DFT results

Q: What does r²SCAN give for RbZn(SO₄)Cl [No. 14] (remark: without LO-TO splitting)?
A: The highest optical phonon frequency at Γ is 1242 cm-1.

Q: What does r²SCAN give for K₄Nb₂Si₈O₂₃ [No. 2] (remark: without LO-TO splitting)?
A: The highest optical phonon frequency at Γ is 1188 cm-1.

Task: estimate the r²SCAN result for BaCaMg₂Ge₂ [No. 164] (remark: without LO-TO splitting).
Answer: highest optical phonon frequency at Γ 290 cm-1

Task: estimate the r2SCAN+U result for ilmenite-type ZnMnO₃ (remark: without LO-TO splitting).
Answer: highest optical phonon frequency at Γ 679 cm-1

Q: What does r²SCAN give for SnB₂O₃F₂ [No. 157] (remark: without LO-TO splitting)?
A: The highest optical phonon frequency at Γ is 1043 cm-1.

Task: estimate the r²SCAN result for LaMn₄Al₈ [No. 139] (remark: without LO-TO splitting).
Answer: highest optical phonon frequency at Γ 357 cm-1

Q: What does r²SCAN give for Sc₃PbC [No. 221] (remark: without LO-TO splitting)?
A: The highest optical phonon frequency at Γ is 489 cm-1.

Task: estimate the r²SCAN result for Ag₂Bi₂SeS₃ [No. 44] (remark: has imaginary modes; without LO-TO splitting).
Answer: highest optical phonon frequency at Γ 211 cm-1

Task: estimate the r²SCAN result for Ca₃Cr₃N₅ [No. 2] (remark: without LO-TO splitting).
Answer: highest optical phonon frequency at Γ 697 cm-1

Q: What does r²SCAN give for Ba(ClO₃)₂·H₂O [No. 15] (remark: without LO-TO splitting)?
A: The highest optical phonon frequency at Γ is 3717 cm-1.
As measured, Ba(ClO3)2·H2O (C2/c) has a highest zone-centre phonon of 3582 cm⁻¹ (90 K, vibrational spectroscopy).

Task: estimate the r2SCAN+rVV10 result for Ca₃AsP [No. 14] (remark: without LO-TO splitting).
Answer: highest optical phonon frequency at Γ 301 cm-1

Task: estimate the r²SCAN result for Mg₃CdS₄ [No. 215] (remark: without LO-TO splitting).
Answer: highest optical phonon frequency at Γ 340 cm-1

Q: What does r2SCAN+rVV10 give for Cs₄BiSbCl₁₂ [No. 141] (remark: without LO-TO splitting)?
A: The highest optical phonon frequency at Γ is 333 cm-1.

Q: What does r2SCAN+rVV10 give for NiIn2Se4 [P1] (remark: without LO-TO splitting)?
A: The highest optical phonon frequency at Γ is 242 cm-1.

Task: estimate the r2SCAN+U result for T-phase BiFeO₃ (remark: has imaginary modes; without LO-TO splitting).
Answer: highest optical phonon frequency at Γ 642 cm-1
When BiFeO3 (R3c) is measured, the highest zone-centre phonon is 598.84 cm⁻¹ (E mode, highest Raman-active mode).

Task: estimate the r2SCAN+rVV10 result for Hf(HPO4)2·H2O [P21/c] (remark: without LO-TO splitting).
Answer: highest optical phonon frequency at Γ 3725 cm-1